First-principles data

LDA predicts that L10 FePt (P4/mmm) (+1.5% biaxial strain in the (001) plane) has a mean atomic volume of 13.2 Å³/atom. As measured, unstrained FePt (P4/mmm) has a volume of 13.80 Å³/atom (diffraction).
PBE gives Sn2PbSeTe2 (P21/m) a mean atomic volume of 31.9 Å³/atom.
PBE gives ordered K0.5Li0.5TaO3 (R3) a mean atomic volume of 12.9 Å³/atom.
r2SCAN gives rock-salt SrS (Fm-3m) a mean atomic volume of 27.6 Å³/atom. When SrS (Fm-3m) is measured, the volume is 27.26 Å³/atom (diffraction).
PET-OMat-S (machine-learned potential) predicts that ordered W0.5Mo0.5O3 (P4cc) ((110) in-plane biaxial strain of -2%) has a mean atomic volume of 13.4 Å³/atom.
PET-OMat-S (machine-learned potential) gives Pb2CoZnS4 (P4/mmm) a mean atomic volume of 25.6 Å³/atom.
MACE-MPA-0+D3(BJ) (machine-learned potential) predicts that ordered InSe0.5S0.5 (P-6m2) has a mean atomic volume of 28.7 Å³/atom.
PET-MAD-S 1.6+D3(BJ) (machine-learned potential) predicts that ordered GaTe0.25Se0.5S0.25 (P3m1) ((0001) in-plane biaxial strain of -1.5%) has a mean atomic volume of 24.4 Å³/atom.
MACE-MPA-0 (machine-learned potential) gives AgAlZr2O6 (P4/mmm) a mean atomic volume of 13.7 Å³/atom.
PBE predicts that KLaPdO3 (C2/m) has a mean atomic volume of 16.6 Å³/atom. As measured, KLaPdO3 (C2/m) has a volume of 15.97 Å³/atom (294 K, diffraction).
r2SCAN predicts that TiPdSi (F-43m) has a mean atomic volume of 16.6 Å³/atom.
MEAM (force field) predicts that MnFe2Co4Ni5 (Pmmm) (under 4 GPa pressure) has a mean atomic volume of 11.0 Å³/atom.